DFT results

monoclinic C14H20CuF12N2O2 (space group P2/c), at 1.5 GPa | SevenNet-l3i5+D3(BJ) (machine-learned potential) | lowest zone-centre optic mode frequency (negative when imaginary) 21.85 cm-1
cubic Sr2PdAg (space group Fm-3m) | vdW-DF3-opt1 | DOS near EF (about ±0.2 eV) 0.513 states/eV per atom | Fermi velocity averaged over the Fermi surface 6.183 10⁵ m/s
hexagonal lutetium monoselenide (space group P6_3/mmc) | BEEF-vdW (remark: doubtful: it includes the strain energy of another functional's geometry) | E_f -1.48 eV/atom
Sc4Ag2MgAl (space group R-3m) | r²SCAN | calculated band gap 0.00 eV
cubic MoRu (space group Pm-3m) | HISS | net magnetic moment μ 0.89 μ_B/atom
trigonal Sr6AgPt (space group P3) | r²SCAN | E_f -0.35 eV/atom
monoclinic SBN50 (space group P2/m), -1.2% biaxial strain in the (100) plane | PET-OMat-S (machine-learned potential) | strain energy 2.064 meV atom⁻¹ | mean biaxial stress (tension positive) -1.912 GPa
B2 NiHf (space group Pm-3m) | mBEEF | E_f -0.44 eV/atom; vs expt.: NiHf (Cmcm): formation enthalpy = -96.7 kJ/mol (by direct synthesis calorimetry)